## CuZn2 in Cmcm
r2SCAN+rVV10 results
atomic volume: 12.7 Å³/atom

## TiV2O7 in P1
r2SCAN+U results
atomic volume: 11.9 Å³/atom

## GaZrNbO6 in I-4
r2SCAN results
atomic volume: 11.5 Å³/atom

## nitrogen trifluoride in I-43m
rev-vdW-DF2 results
atomic volume: 18.3 Å³/atom

## HfTa4WAs6 in P3m1
r2SCAN results
atomic volume: 17.5 Å³/atom

## CsKMg2H2F4 in Pmmm
r2SCAN+rVV10 results
atomic volume: 13.6 Å³/atom

## KTeO3 in I4
r2SCAN results
atomic volume: 15.7 Å³/atom

## Ac2MgCd3Al4 in C222
PBEsol results
atomic volume: 23.7 Å³/atom

## FeNiPt in Imm2
r2SCAN results
atomic volume: 12.8 Å³/atom

## WSi2 in F222, no spin
r2SCAN results
atomic volume: 13.4 Å³/atom
experiment: WSi2 (I4/mmm): volume 13.48 Å³/atom (diffraction)

## 3R-WSe2 in R3m
vdW-DF-cx results
atomic volume: 20.2 Å³/atom
experiment: WSe2 (P63/mmc): volume 20.26 Å³/atom (diffraction)

## Ag4Ni2(TeO6)(TeO3) in Cm
r2SCAN+U results
atomic volume: 13.8 Å³/atom

## NaBi3Se4 in Pm-3m
r2SCAN+rVV10 results
atomic volume: 27.1 Å³/atom

## Nd2Dy2Bi2O8BrCl in P4mm
r2SCAN results
atomic volume: 17.7 Å³/atom

## InHfN2 in R-3m
r2SCAN results
atomic volume: 13.3 Å³/atom

## strontium pyroantimonate in Fd-3m
HSE06 results
atomic volume: 13.4 Å³/atom

## AgZn2Al in R3m
r2SCAN results
atomic volume: 15.5 Å³/atom

## Li2Sr5Ca10Si4S18 in P3m1
r2SCAN+rVV10 results
atomic volume: 23.2 Å³/atom

## LiZrSe2 in P-3m1
r2SCAN results
atomic volume: 20.2 Å³/atom

## CdZnGe2As4 in I-4
r2SCAN results
atomic volume: 23.9 Å³/atom

## Rb4TeO5 in P-1
r2SCAN results
atomic volume: 19.0 Å³/atom

## MoNOF7 in P1
r2SCAN+rVV10 results
atomic volume: 12.2 Å³/atom

## TiOs3B8 in P63/mmc
r2SCAN results
atomic volume: 9.0 Å³/atom

## LiMg2SbP in P21
rev-vdW-DF2 results
atomic volume: 21.6 Å³/atom

## LiHfPdIn in F-43m
r2SCAN results
atomic volume: 16.9 Å³/atom

## BiGaO3 in Pc
r2SCAN results
atomic volume: 13.1 Å³/atom

## CuZnS2 in R3m
r2SCAN results
atomic volume: 18.4 Å³/atom

## NiCmO3 in Pnma
r2SCAN results
atomic volume: 11.0 Å³/atom

## alpha-copper molybdate in P-1
r2SCAN+U results
atomic volume: 14.5 Å³/atom
experiment: volume 12.68 Å³/atom (diffraction)

## D03 Fe3Ge
r2SCAN results
atomic volume: 11.9 Å³/atom
experiment: Fe3Ge (P63/mmc): volume 12.21 Å³/atom (diffraction)

## InNb4O5F in P4/mmm
r2SCAN results
atomic volume: 13.4 Å³/atom

## Mg3Al2B10 in P6/mmm
r2SCAN results
atomic volume: 9.0 Å³/atom